Calculated properties

Formula & Symmetry & System & Functional & Result & experiment \\
\hline
phi-AgIn$_{2}$ & I4/mcm & -3% biaxial strain in the (001) plane & LDA (VWN) & density of states within about 0.2 eV of the Fermi level 0.387 states/eV per atom & - \\
Mg$_{2}$Sc & Fd$\bar{3}$m & - & DFT-PBEsol & density of states within about 0.2 eV of the Fermi level 1.238 states/eV per atom & - \\
TaCuGe$_{2}$ & P4/mmm & - & DFT (LDA) & density of states within about 0.2 eV of the Fermi level 0.496 states/eV per atom; mean Fermi velocity 5.758 10⁵ m/s & - \\
TaCoGe & P4/nmm & +1.5% uniaxial strain along [001] & r²SCAN-L & density of states within about 0.2 eV of the Fermi level 0.426 states/eV per atom & - \\
D03 Fe$_{3}$Ga & - & at 6 GPa & DFT (r2SCAN) & density of states within about 0.2 eV of the Fermi level 0.936 states/eV per atom; mean Fermi velocity 2.958 10⁵ m/s; spin polarisation near the Fermi level -64.52 %; largest spin moment on one atom 2.657 μB & Fe3Ga (Fm-3m) at ambient pressure: ordered moment = 1.7 μB (for Fe) \\
VNi2Sn & Fm-3m & on the lattice of NbNi2Sn & DFT-PBEsol & density of states within about 0.2 eV of the Fermi level 1.356 states/eV per atom; mean Fermi velocity 1.816 10⁵ m/s; spin polarisation near the Fermi level 47.57 %; largest spin moment on one atom 0.887 μB & - \\
ZrNiCuAl & P$\bar{6}$m2 & - & WC & density of states within about 0.2 eV of the Fermi level 0.624 states/eV per atom; energy relative to the F-43m structure 8.99 meV/atom & - \\
In$_{2}$AuAg & Fm$\bar{3}$m & on the lattice of Mg2AuAg & r²SCAN+SOC & density of states within about 0.2 eV of the Fermi level 0.411 states/eV per atom & - \\
NiAs-type PtSn & P6$_{3}$/mmc & +1.6% biaxial strain in the (11-20) plane, other dimensions held & DFT (LDA) & density of states within about 0.2 eV of the Fermi level 0.408 states/eV per atom; mean Fermi velocity 8.916 10⁵ m/s & - \\
V$_{3}$Mo$_{2}$Ru & P4/mmm & - & optB88-vdW & density of states within about 0.2 eV of the Fermi level 0.744 states/eV per atom & - \\
HfZrGa & P4/nmm & - & DFT-PBEsol & density of states within about 0.2 eV of the Fermi level 0.930 states/eV per atom; shear modulus (Hill average) 46.76 GPa; Young's modulus (Hill average) 123.4 GPa; elastic constant C11 142.9 GPa; elastic constant C12 102.1 GPa; elastic constant C13 77.01 GPa & - \\
YZrSb & P4/nmm & - & WC & density of states within about 0.2 eV of the Fermi level 0.947 states/eV per atom & - \\
PtAg5 & P-62m & - & DFT (r2SCAN) & density of states within about 0.2 eV of the Fermi level 0.272 states/eV per atom; Drude plasma energy (mean over directions) 6.930 eV; Drude plasma energy (in the basal plane) 7.024 eV; Drude plasma energy (along c) 6.739 eV; resistivity times mean free path, ρλ (mean over directions) 11.01 10⁻¹⁶ Ω m²; resistivity times mean free path, ρλ (in the basal plane) 10.79 10⁻¹⁶ Ω m² & - \\
BaSrAgZn & R3m & - & HSE12+SOC & density of states within about 0.2 eV of the Fermi level 0.659 states/eV per atom & - \\
MgRhCu2 & I-4m2 & - & mTASK & density of states within about 0.2 eV of the Fermi level 0.387 states/eV per atom; mean Fermi velocity 6.016 10⁵ m/s & - \\
ZrTa$_{3}$C$_{4}$ & Pm$\bar{3}$m & - & hybrid DFT (HSE06) & density of states within about 0.2 eV of the Fermi level 0.267 states/eV per atom & - \\
Sr$_{2}$Ag$_{3}$In & Cm & at 2 GPa & vdW-DF2 & density of states within about 0.2 eV of the Fermi level 0.619 states/eV per atom & - \\
SnGe$_{3}$C$_{6}$ & I$\bar{4}$m2 & - & r²SCAN+rVV10+SOC & density of states within about 0.2 eV of the Fermi level 0.063 states/eV per atom & - \\
inverse Heusler Fe$_{2}$CoSi & F$\bar{4}$3m & +1.5% biaxial strain in the (001) plane & DFT (LDA) & density of states within about 0.2 eV of the Fermi level 0.586 states/eV per atom; mean Fermi velocity 3.101 10⁵ m/s; spin polarisation near the Fermi level -1.83 %; largest spin moment on one atom 2.461 μB; energy relative to the unstrained cell 3.419 meV/atom; mean in-plane stress, positive in tension 3.918 GPa & - \\
LiNi$_{2}$P$_{2}$ & I4/mmm & +4.5% biaxial strain in the (001) plane & r²SCAN+rVV10 & density of states within about 0.2 eV of the Fermi level 0.492 states/eV per atom & - \\
RuPdAs & P4/nmm & - & r²SCAN+SOC & density of states within about 0.2 eV of the Fermi level 1.127 states/eV per atom & - \\
Ti$_{2}$PdAu$_{3}$ & P4mm & on the lattice of Zr2PdAu3 & hybrid DFT (HSE06) & density of states within about 0.2 eV of the Fermi level 0.330 states/eV per atom & - \\
In$_{3}$GaPSb$_{3}$ & R3m & at 1.5 GPa & r²SCAN+D4 & density of states within about 0.2 eV of the Fermi level 0.028 states/eV per atom & - \\
BaZnGa$_{3}$ & I$\bar{4}$m2 & - & r²SCAN-L & density of states within about 0.2 eV of the Fermi level 0.355 states/eV per atom & - \\
Ge$_{2}$Sn & I4$_{1}$/amd & - & WC & density of states within about 0.2 eV of the Fermi level 0.083 states/eV per atom & - \\
InGaPSb & P3m1 & - & SCAN+rVV10 & density of states within about 0.2 eV of the Fermi level 0.145 states/eV per atom & - \\
HfRhP & P$\bar{6}$2m & - & DFT-PBEsol & density of states within about 0.2 eV of the Fermi level 0.400 states/eV per atom; shear modulus (Hill average) 97.00 GPa; Young's modulus (Hill average) 253.7 GPa; elastic constant C11 343.7 GPa; elastic constant C12 155.3 GPa; elastic constant C13 163.9 GPa & - \\
SrBi$_{2}$S$_{6}$ & P$\bar{3}$1m & - & optB86b-vdW & density of states within about 0.2 eV of the Fermi level 0.370 states/eV per atom & - \\
Ru$_{2}$Pt$_{3}$Ag & P4/mmm & on the lattice of Ru2Ni3Ag & vdW-DF2 & density of states within about 0.2 eV of the Fermi level 1.067 states/eV per atom & - \\
HfCoZn & Cmcm & +0.75% uniaxial strain along [100] & DFT (r2SCAN) & density of states within about 0.2 eV of the Fermi level 0.490 states/eV per atom; energy relative to the unstrained cell 0.376 meV/atom; uniaxial stress, positive in tension 1.171 GPa & - \\
Ti4PAsBiSb & P2/m & +3% biaxial strain in the (001) plane, other dimensions held & DFT-PBEsol & density of states within about 0.2 eV of the Fermi level 0.660 states/eV per atom; energy relative to the unstrained cell 23.42 meV/atom; mean in-plane stress, positive in tension 6.301 GPa & - \\
Co$_{2}$C & Pnnm & +1.2% uniaxial strain along [100] & DFT (r2SCAN) & density of states within about 0.2 eV of the Fermi level 0.922 states/eV per atom; energy relative to the unstrained cell 0.892 meV/atom; uniaxial stress, positive in tension 2.677 GPa & - \\